Calculated properties

cristobalite-type boron phosphate (No. 82) | revPBE+D3 | high-frequency dielectric constant: 2.66; vs measured: electronic permittivity = 2.7 (tetragonal I-4, single crystal, in the basal plane, 300 K, FTIR reflectivity)
LiGaO2 (Pna21) | B3LYP | calculated minimum direct band gap: 5.32 eV; vs measured: band gap = 5.6 eV (powder, optical band gap)
ErBiW2O9 (No. 62) | B3LYP | V/N: 14.0 Å^3/atom; vs measured: volume = 13.79 Å³/atom (293 K, diffraction)
rock-salt rubidium chloride | LDA | unit cell dimension a: 6.377 Å; vs measured: a = 6.54 Å